First-principles data

PBEsol run on ordered Ti0.5Zr0.5 [Pmmn, orthorhombic], (100) surface, 6.1-Å-thick slab finished: workfunction = 3.25 eV
PBE run on TiCuAl3 [P3m1], (11-20) surface, 4.2 Å film (remark: doubtful: it includes the strain energy of another functional's geometry) finished: surface energy per unit area = 1.24 J m⁻²
PBE run on Bi2Li3Y [P-3m1, trigonal], (10-10) surface, 4.0-Å-thick slab finished: mean distance to the closest neighbouring atom = 2.893 angstrom, slab thickness d between the centres of the outermost atoms = 3.147 angstrom, shortest interatomic distance = 2.802 angstrom
RPBE run on Al2AsInP2 [P3m1, trigonal] finished: calculated band gap = 1.49 eV
r2SCANh run on spinel cadmium aluminum selenide finished: calculated widest band gap in the vicinity of the Fermi level = 2.695 eV, calculated E_gap (HOMO-LUMO) = 2.695 eV [experiment: CdAl2Se4 (I-4): band gap = 3.07 eV (single crystal, 85 K, transmittance and reflectance)]
r2SCAN run on ordered Sn0.2Si0.3Ge0.5 [Cm, monoclinic], Sb on the Sn site (site 2 of 2), 1 out of 6 finished: density of electronic states g(E) within roughly 0.4 eV on either side of the Fermi level = 0.149 states/eV per atom
PBE run on HfN3Ti2 [I4/mmm, tetragonal], (110) surface, 6.5-Å-thick slab finished: mean distance to the closest neighbouring atom = 2.082 angstrom, slab thickness d between the centres of the outermost atoms = 4.584 angstrom, shortest interatomic distance = 1.995 angstrom
r2SCAN run on Hf2Ti2NbN5 [R3m], neutral N vacancy (site 1 of 5), 40-atom cell finished: density of electronic states g(E) within roughly 0.4 eV on either side of the Fermi level = 0.363 states/eV per atom
rev-vdW-DF2 run on Pt2Se6Zr [P-3m1, trigonal], P on the Se site (site 2 of 3), 1 out of 24 finished: density of electronic states g(E) within roughly 0.4 eV on either side of the Fermi level = 0.233 states/eV per atom
LDA run on rhombohedral graphite (carbon) [R-3m, rhombohedral] finished: volume = 8.5 Å3/atom [experiment: volume = 8.74 Å³/atom (diffraction)]
optB88-vdW run on Sc4AlN5 [C2/m], (100) surface, 13.5 Å film (remark: doubtful: it includes the strain energy of another functional's geometry) finished: surface energy per unit area = 3.88 J m⁻²
LDA run on Sn3Ge5S3Se5 [Pm], sheet, 2 layers (remark: doubtful) finished: E_vac − E_CBM = 4.31 eV
PBE run on Ge4SSe2Te [R3m], neutral Se-on-Ge antisite (site 2 of 4), 32-atom cell, from the pure elements finished: energy of formation = 1.31 eV
LDA run on MoS2Se2W [Cm, monoclinic], sheet, 2-layer-thick film (remark: doubtful) finished: E_vac − E_VBM = 5.40 eV
WC run on rock-salt strontium telluride [Fm-3m, cubic], (110) surface, 7.1-Å-thick slab finished: E_vac − E_CBM = 2.32 eV [experiment: SrTe (Fm-3m): electron affinity = 2.4 eV (temperature dependence of conductivity and thermionic emission)]
PBEsol run on Hf2Pd [I4/mmm, tetragonal], Zr on the Hf site, Zr doping level: 25% finished: density of electronic states g(E) within roughly 0.4 eV on either side of the Fermi level = 0.656 states/eV per atom
revPBE run on NiPt [R-3m, rhombohedral], (11-20) surface, 4.0-Å-thick slab finished: density of electronic states g(E) within roughly 0.2 eV on either side of the Fermi level = 1.801 states/eV per atom, degree of spin polarisation around E_F = -77.28 %, largest atomic spin magnetic moment = 0.965 μ_B
LDA run on alpha-LiGaO2 [R-3m], (11-20) surface, 5.8 Å film finished: E_vac − E_VBM = 6.28 eV
LDA run on Ge3C [P3m1], (11-20) surface, 7.3 Å film (remark: doubtful: it includes the strain energy of another functional's geometry) finished: surface energy per unit area = 0.65 J m⁻²
r2SCAN run on Hf3S2Se4Te2Zr, sheet finished: E_vac − E_CBM = 4.87 eV
PBE+D3(BJ) run on arsenic triselenide [C2/m, monoclinic], sheet, 2-layer-thick film finished: cleaving energy = 0.52 J m⁻²
PBE run on sodium iron arsenide [P4/nmm, tetragonal], neutral Na vacancy, pure-element reservoirs, 24-atom supercell (remark: doubtful) finished: energy of formation = 0.80 eV
PBE run on Cl3Cs2F3Tl2 [R3m, rhombohedral], Si on the Tl site (site 1 of 2), 1 out of 6 finished: net magnetic moment of the simulation cell (spin only) = 1 μ_B, largest atomic spin magnetic moment = 0.217 μ_B
PBEsol run on MnNaP [P4/nmm, tetragonal], neutral Li at an interstitial site, supercell size: 24 atoms finished: density of electronic states g(E) within roughly 0.4 eV on either side of the Fermi level = 0.577 states/eV per atom, degree of spin polarisation around E_F = -22.24 %, net magnetic moment of the simulation cell (spin only) = 10.03 μ_B, largest atomic spin magnetic moment = 1.374 μ_B
MEAM (force field) run on CoCu [P-3m1, trigonal] finished: G_H = 65.35 GPa, polycrystalline Young's modulus (Hill) = 174.5 GPa, single-crystal elastic constant C11 = 285.4 GPa, single-crystal elastic constant C12 = 135.8 GPa, single-crystal elastic constant C13 = 119.8 GPa, single-crystal elastic constant C33 = 270.9 GPa
PBE run on Al8CoCuRu2 [P4/mmm, tetragonal], neutral Ru vacancy (next to 8 Al and 2 Co), pure-element reservoirs, 24-atom supercell finished: energy of formation = 2.47 eV
HSEsol run on ordered Ga0.5Al0.5N [R3m, rhombohedral], (11-20) surface, 7.8-Å-thick slab finished: calculated E_g^dir = 3.146 eV
r2SCAN+D3(BJ)-ATM run on B2Os2Th [Fddd, orthorhombic], Ba on the Th site, 1 out of 6 (remark: doubtful: it includes the strain energy of another functional's geometry) finished: ΔE_sub = 1.98 eV
PBEsol run on CSi2 [P3m1, trigonal], (11-20) surface, 9.6-Å-thick slab finished: surface energy per unit area = 1.40 J m⁻²
PBE run on corundum-type vanadium sesquioxide [R-3c, rhombohedral] finished: E_f = -2.29 eV per atom [experiment: formation enthalpy = -1219 kJ/mol (298 K, Kubaschewski thermochemical tables)]
PET-OMAD-S (machine-learned potential) run on TiRuSi [Pnma], (001) surface, 3.6 Å film finished: surface energy per unit area = 2.33 J m⁻²
PBEsol run on α-tantalum hemicarbide [P-3m1, trigonal], (11-20) surface, 6.2-Å-thick slab finished: mean distance to the closest neighbouring atom = 2.114 angstrom, slab thickness d between the centres of the outermost atoms = 4.564 angstrom, shortest interatomic distance = 2.088 angstrom